| crystal | space group | case | functional | remark | result | experiment |
|---|---|---|---|---|---|---|
| Heusler TiNi₂In | - | - | r²SCAN | - | mass density 8.332 g/cc; avg. NN distance rNN 2.627 Å; unit-cell edge length a 6.067 Å; mean bond length between the Ti site and its 8 nearest neighbours 2.627 Å | a = 6.098 Å (X-ray diffraction) |
| HfTa | Fd-3m | fixed HfW cell | HSE | without LO-TO splitting | highest optical phonon frequency at Γ 160 cm⁻¹ | - |
| Sr₂Mg₂SiGe | P4mm | - | r²SCAN | - | atomic volume 26 Å^3/atom | - |
| NaSnGaF₆ | P312 | - | GGA-PBEsol | - | electron effective mass 0.65 m₀ | - |
| Ba2MgO2I2 | I4/mmm | - | GGA-PBEsol | - | atomic volume 25 Å^3/atom | - |
| CdMoN₂ | P6₃mc | - | GGA-PBEsol | - | atomic volume 12 Å^3/atom | - |
| BeZn₃Se₄ | Pm | (010) biaxial strain, ε = +0.8% | r²SCAN | - | energy relative to the unstrained structure 1.133 meV/atom; direction-averaged in-plane stress σip (positive for tension) 1.059 GPa | - |
| NiAl₄Si | P4/mmm | - | AM05 | - | formation energy -0.2 eV atom⁻¹ | - |